Calculated properties

ZnPbPAs [P3m1] was studied in PBEsol, where its enthalpy of formation equals 0.06 eV atom⁻¹.
Within PBE, Ga [Cmce] is found to have a volume of 20.5 Å³/atom. In experiments on Ga (Cmce), the volume is 19.59 Å³/atom (diffraction).